First-principles data

perovskite TaKO3
functional: DFT (r2SCAN)
cell length a: 3.996 angstrom
ρ: 6.976 g/cm^3
mean distance to the closest neighbouring atom: 2.163 angstrom
experimental value: a = 3.989 Å (perovskite), density = 7.013 g/cm³ (perovskite type, X-ray cell volume)

AgInTe2 (I-42d)
functional: DFT-PBEsol
cell length a: 6.431 angstrom
cell length c: 12.77 angstrom
ρ: 6.011 g/cm^3
mean distance to the closest neighbouring atom: 2.762 angstrom
average distance between In and its 4 nearest neighbours: 2.811 angstrom
experimental value: a = 6.42, c = 12.59 Å (chalcopyrite, 298 K), density = 6.12 g/cm³ (chalcopyrite, X-ray)

TaSiC2 (R3m)
functional: DFT-PBEsol
cell length a: 3.188 angstrom
cell length c: 16.56 angstrom
ρ: 7.966 g/cm^3
mean distance to the closest neighbouring atom: 1.955 angstrom

rutile SnO2
functional: DFT-PBEsol
cell length a: 4.771 angstrom
cell length c: 3.213 angstrom
ρ: 6.844 g/cm^3
mean distance to the closest neighbouring atom: 2.066 angstrom
minimum distance from Sn to its nearest neighbors: 2.066 angstrom
largest Sn–ligand distance in the first coordination shell: 2.071 angstrom
experimental value: a = 4.74, c = 3.187 Å (powder, room-temperature XRD), density = 6.993 g/cm³ (cassiterite)